| crystal | symmetry | theory | volume [Å³ per atom] | observed |
|---|---|---|---|---|
| Mn3SbTe2 | P63/mmc | DFT (r2SCAN) | 23.8 | - |
| CsCl-type caesium iodide | - | DFT (PBE) | 50.8 | volume = 47.62 Å³/atom (diffraction) |